We ran DFT (PBE) on half-Heusler TiPtGe (space group F-43m) (+1.6% biaxial strain in the (001) plane) and found that its atomic volume is 18.2 Å3/atom.
We ran TPSS on tetragonal HfTaC₂ (space group P4/mmm, tetragonal) and found that its atomic volume is 11.8 Å3/atom.
We ran rev-vdW-DF2 on monoclinic MgGeTe₃ (space group Pm, monoclinic) (+2.4% equibiaxial strain in (001)) and found that its atomic volume is 30.9 Å3/atom.
When TiSiO4 (space group F-43m) is calculated with DFT (PBEsol), the atomic volume is 20.6 Å3/atom.
We ran r2SCAN meta-GGA on Si7C (space group P3m1) and found that its atomic volume is 17.6 Å3/atom.
In experiments on BaMnSb2 (I4/mmm), the volume is 31.22 Å³/atom (diffraction). When tetragonal BaMnSb₂ (space group I4/mmm, tetragonal) is calculated with DFT (PBEsol), the atomic volume is 28.7 Å3/atom.
Measurements on RbNbO3 (Amm2) find a volume of 13.63 Å³/atom (300 K, diffraction). We ran PW91 on perovskite-type rubidium niobate (space group Amm2, orthorhombic) and found that its atomic volume is 14.4 Å3/atom.
Experiment gives unstrained Li3VO4 (Pmn21) a volume of 10.65 Å³/atom (diffraction). When γ-trilithium vanadate (under uniaxial strain of -3% in the [001] direction) is calculated with PET-OMAD-S+D3(BJ) (machine-learned potential), the atomic volume is 10.2 Å3/atom.
When Ti3Sn3N8 (space group P-6) is calculated with PET-OMAD-S (machine-learned potential), the atomic volume is 15.1 Å3/atom.
We ran DFT (PBE) on tetragonal La₃TiAl₂O₉ (space group P4/mmm, tetragonal) (under uniaxial strain of -2% in the [110] direction) and found that its atomic volume is 11.4 Å3/atom.
As measured, LiCl (Fm-3m) has a volume of 17.00 Å³/atom (diffraction). When zinc-blende lithium chloride is calculated with r2SCAN+D4, the atomic volume is 20.2 Å3/atom.
When cubic ordered Ba₀.₅Sr₀.₅TiO₃ (space group Fm3̄m, cubic) is calculated with DFT (PBEsol), the atomic volume is 12.3 Å3/atom.
We ran DFT (PBE) on monoclinic Pb₆SeTe₅ (space group C2/m, monoclinic) and found that its atomic volume is 34.4 Å3/atom.
We ran DFT (PBEsol) on cubic Pd₂AgLi (space group Fm3̄m, cubic) and found that its atomic volume is 14.6 Å3/atom.
We ran PBE+D3(BJ) on rhombohedral HfZrTiS₆ (space group R3, rhombohedral) and found that its atomic volume is 20.5 Å3/atom.
We ran DFT (PBEsol) on LaIrGe3 (space group I4mm) (-1% biaxial strain in the (001) plane) and found that its atomic volume is 19.4 Å3/atom.
We ran Stillinger-Weber (force field) on tetragonal ordered CdS₀.₅Se₀.₅ (space group P4̄m2, tetragonal) and found that its atomic volume is 26.2 Å3/atom.
When rhombohedral TlInGeCl₃I₃ (space group R3m, rhombohedral) (-3% equibiaxial strain in (0001)) is calculated with rev-vdW-DF2, the atomic volume is 30.9 Å3/atom.
Experiment gives unstrained LiHS (Pmc21) a volume of 15.81 Å³/atom (diffraction). We ran PBE+D3(BJ) on orthorhombic lithium hydrogen sulfide (space group Pmc2₁, orthorhombic) (under uniaxial strain of -3% in the [010] direction) and found that its atomic volume is 14.6 Å3/atom.
When Ga3B2As4Sb (space group R3m) (-1% biaxial strain in the (0001) plane) is calculated with DFT (PBE), the atomic volume is 20.5 Å3/atom.
In the lab, Ge (Fd-3m) shows a volume of 22.63 Å³/atom (diffraction). We ran Tersoff (force field) on R8 germanium (space group R3̄, rhombohedral) and found that its atomic volume is 20.9 Å3/atom.
When monoclinic ScSb₃Se₃Te₃ (space group Cm, monoclinic) is calculated with DFT-LDA, the atomic volume is 28.6 Å3/atom.
We ran DFT (PBEsol) on monoclinic YInGa₂Al₂P₆ (space group Cm, monoclinic) (-0.8% equibiaxial strain in (010)) and found that its atomic volume is 22.4 Å3/atom.
We ran DFT (PBEsol) on CuPt-ordered InGaSb2 (space group R3m) (at 1 GPa) and found that its atomic volume is 30.9 Å3/atom.